First-principles data

Within LAK, Fe_Pd in orthorhombic PdSr2O3 (#71) (1/5 substitution) is found to have a largest spin moment on one atom of 3.187 μB.

Within PBE, the (11-20) surface of rhombohedral Cd2AsI (#160) (6.7 Å slab) is found to have an ionization potential of 5.19 eV.

Within PBE, the (110) surface of monoclinic Ag3KSe2 (#12) (12.7 Å slab) is found to have an electron affinity of 3.27 eV.

orthorhombic zirconium dioxide (#29) was studied in r2SCAN, where its lattice constant a equals 5.287 Å, its lattice constant b equals 5.076 Å and its lattice constant c equals 5.100 Å. When it is measured, a = 5.26, b = 5.068, c = 5.077 Å (diffraction, on the paper's own axes).

Within PBE, a (001) surface slab of hafnia (thickness of about 10 Å, with substitution of the outermost O by Se) is found to have an ionization potential of 6.18 eV.

Al_Hf (4-fold site) in tetragonal hafnium(IV) nitride (#141) (1/12 substitution) was studied in PBE, where its net spin moment of the cell equals 0.991 μB and its largest spin moment on one atom equals 0.091 μB.

Within SevenNet-0 (machine-learned potential), rhombohedral ordered Cd0.5Zn0.5SnO3 (#146) is found to have a volume of 12.7 Å³ per atom.

Within PBEsol, the (11-20) surface of Al2CTe (R3m) (5.4 Å film) is found to have an ionization potential of 4.39 eV.